Computed values

formula; space group; case; experimental value; functional; remark; result
BeCd3S4; I-42m; -; -; r2SCAN; -; "lowest ω_opt(Γ) (< 0 if imaginary) 62.92 1/cm; mean electronic dielectric constant ε_∞ 5.434; direction-averaged n(0) 2.331; birefringence Δn (n_e − n_o) -0.020"
ZrS₃ (zirconium trisulphide); P2₁/m, monoclinic; -2% uniaxial strain parallel to [100]; unstrained ZrS3 (monoclinic ZrS3 type, P21/m): highest zone-centre phonon 527 cm⁻¹ (Raman spectroscopy); PET-OMat-S+D3(BJ) (machine-learned potential); without LO-TO splitting; highest optical phonon frequency at Γ 523 1/cm
YZr₃; P6₃/mmc, hexagonal; -; -; r2SCAN; -; volume per atom 25.4 Å³ per atom
Ba₃Ca₂As₄; C2/m, monoclinic; -; -; r2SCAN; -; lowest ω_opt(Γ) (< 0 if imaginary) 45.68 1/cm
VW3; Immm; on the lattice of TaW3; -; PBEsol; -; "EPC constant λ 0.188; mean free path l_e of conduction electrons at 300 K 20.30 nm"
RbSc₂Cl₇; Cmmm, orthorhombic; -1.5% biaxial strain parallel to (001); -; PBEsol; without LO-TO splitting; highest optical phonon frequency at Γ 319 1/cm
LiTiPtAl; F4̄3m, cubic; -; -; PBEsol; -; electron band mass 0.71 m0
NiAs-type magnesium selenide; P6₃/mmc, hexagonal; -; MgSe (zinc blende, F-43m): band gap 4.05 eV (300 K); HSE06; -; calculated VBM–CBM gap 3.35 eV
Mg₅S₃Se₂; Cm, monoclinic; -; -; vdW-DF2; doubtful; harmonic average of the effective mass of holes over crystal directions 1.022 m0
BeMgCd₂Te₄; P4̄2m, tetragonal; -0.8% biaxial strain parallel to (001); -; r2SCAN; -; volume per atom 31.2 Å³ per atom
SiH₃I; Pmn2₁, orthorhombic; at 3 gigapascals; -; CHGNet 0.3.0+D3(BJ) (machine-learned potential); without LO-TO splitting; highest optical phonon frequency at Γ 2498 1/cm
rocksalt zirconium mononitride; -; -3% biaxial strain parallel to (111); -; PBEsol; -; "ρ_0λ within the basal plane 6.858 10⁻¹⁶ Ω m²; ρλ along the c-axis 6.871 10⁻¹⁶ Ω m²; strain-induced change in total energy 30.07 meV atom⁻¹; half-trace of the in-plane stress tensor (compression negative) -14.66 GPa"
Cs2GeCl5I; I4mm; -; -; AM05; -; calculated VBM–CBM gap 1.02 eV
Zr₃TaC; Pm3̄m, cubic; -; -; PBEsol; -; lowest ω_opt(Γ) (< 0 if imaginary) 121.9 1/cm
Hf₂MoPd; P4/mmm, tetragonal; -; -; AM05; -; "density of states within about 0.2 eV of the Fermi energy 0.687 states/eV per atom; Fermi velocity averaged over the Fermi surface 4.137 10⁵ m/s"
MgWRh2; P4/mmm; -; -; PET-OMat-S (machine-learned potential); -; "c44 112.8 GPa; Poisson's ratio (Hill) 0.271; polycrystalline longitudinal sound velocity 5.000 km s⁻¹; v_t (polycrystal) 2.801 km s⁻¹; Θ_D (elastic) 375.6 K"
LuF₃ (lutetium trifluoride); Pm3̄m, cubic; initial space group R3̄c; LuF3 (Pnma): static permittivity 9.093 (along a, 295 K, polarized infrared reflectance); r2SCAN; -; static dielectric constant κ 6.1
ZrB; Cmcm; -; -; r2SCAN; -; "density of states within about 0.2 eV of the Fermi energy 0.684 states/eV per atom; Fermi velocity averaged over the Fermi surface 3.708 10⁵ m/s; polycrystalline shear modulus in the Voigt-Reuss-Hill approximation 130.9 GPa; Young's modulus (Voigt–Reuss–Hill average) 313.7 GPa; Poisson's ratio (Hill) 0.198; polycrystalline longitudinal sound velocity 7.460 km s⁻¹"
Mo₂TiTe₆; R3̄, rhombohedral; -; -; LDA; -; density of states within about 0.4 eV of the Fermi energy 0.601 states/eV per atom
Al₄P₃As; I4̄2m, tetragonal; uniaxial [001] strain of +2.4%, laterally clamped; -; DD-r2SCANH; -; calculated VBM–CBM gap 2.24 eV
CaMnBrCl₅; P1, triclinic; -; -; HSE06; -; magnetic moment 0.38 Bohr magnetons per atom
VCr₃SeS₅; P1, triclinic; -; -; HISS; not the ground state; electron band mass 0.54 m0
tetragonal zircon bismuth orthovanadate; -; -; -; r2SCAN; -; formation enthalpy -2.12 eV atom⁻¹
anti-ReO3 cuprous nitride; -; +1.5% uniaxial strain parallel to [111]; Cu3N (Pm-3m): smallest direct gap 1.77 eV (direct Tauc gap, N-rich film sputtered in N2+Ar at 3.5 Pa, surface oxidised, transmission); r2SCAN; -; calculated lowest direct bandgap 0.733 eV
Ca₂AgIn; Fm3̄m, cubic; -; -; HSE12s; -; calculated VBM–CBM gap 0.00 eV
Ta4Zr; P-1; -; -; LDA; -; density of states within about 0.4 eV of the Fermi energy 1.389 states/eV per atom
Sc₃P₂Se; Immm, orthorhombic; -; -; AM05; -; density of states within about 0.2 eV of the Fermi energy 0.286 states/eV per atom
Sn₂GePb₅; P3m1, trigonal; -; -; r2SCAN; -; calculated VBM–CBM gap 0.00 eV
Lu₃FeSb; Pm3̄m, cubic; -; -; PET-OMat-S (machine-learned potential); without LO-TO splitting; highest optical phonon frequency at Γ 172 1/cm
IrCu₂Al; F4̄3m, cubic; -; -; r2SCAN+rVV10; -; formation enthalpy -0.32 eV atom⁻¹
Y₂O₃ (yttrium(III) oxide); C2/m, monoclinic; -; Y2O3 (Ia-3): band gap 5.7 eV; PBEsol; -; calculated VBM–CBM gap 4.13 eV
SnGe₇Si₄; P1, triclinic; +0.8% biaxial strain parallel to (001); -; GFN1-xTB (tight binding); -; volume per atom 24.2 Å³ per atom